HSE06 hybrid DFT predicts that BaRa3F8 (Pm-3m) has a theoretical bandgap energy of 7.99 eV.
GGA-PBEsol gives IrAgSn4 (P4/mmm, #123) a cell volume per atom of 23.0 Å^3/atom.
r2SCAN meta-GGA gives GdZn2Al2 (I4/mmm) a polycrystalline transverse sound velocity of 2.998 km/s and a Debye temperature ΘD from the average sound velocity of 375.1 K.
M06-HF predicts that ScPdAs (F-43m, #216) has a theoretical bandgap energy of 4.42 eV.
r2SCAN meta-GGA gives BaN2 (C2/c, #15) a mean distance between the barium site and the 10 closest atoms of 2.916 angstrom.
optB86b-vdW predicts that Nb8Ga (Fmmm) has an electronic density of states near the Fermi level (within about 0.2 eV) of 0.946 states/eV per atom.
PET-OMat-S (machine-learned potential) gives Ge2W (I4/mmm, #139) a cell volume per atom of 15.4 Å^3/atom.
GGA-PBEsol predicts that LiNbO3-type MgTiO3 (R3c) (-0.5% uniaxial strain along [0001]) (remark: without LO-TO splitting) has an ω_max(Γ) of 782 1/cm. In experiments on unstrained MgTiO3 (R-3), the highest zone-centre phonon is 714 cm⁻¹ (powder, 293 K, Raman spectroscopy).
r2SCAN meta-GGA gives ZrAuCu4 (F-43m, #216) (remark: without LO-TO splitting) an ω_max(Γ) of 328 1/cm.
GGA-PBEsol gives InSb2 (P-3m1, #164) a formation enthalpy of 0.03 eV per atom.
HSE06 hybrid DFT predicts that BeZn4S3Te2 (R3m, #160) (-2% biaxial strain in the (10-10) plane) (remark: without LO-TO splitting) has an ω_max(Γ) of 539 1/cm.
GGA-PBEsol predicts that Mn2FeSn3 (Cmmm, #65) has an incompressibility of 122 GPa.
GGA-PBEsol gives ordered AlP0.75As0.25 (R3m, #160) (-1% biaxial strain in the (0001) plane) (remark: without LO-TO splitting) an ω_max(Γ) of 459 1/cm.
r2SCAN meta-GGA gives Mn2PtGe (P4/mmm, #123) a lowest q = 0 optical phonon frequency ν_opt (minus sign if imaginary) of 100.2 1/cm.
r2SCAN meta-GGA predicts that BaMoS4 (I41/a, #88) has a mh* (harmonic average over directions) of 1.282 mₑ.
PET-MAD-S 1.6 (machine-learned potential) gives PdCl4 (I41md, #109) a formation enthalpy of -0.41 eV per atom.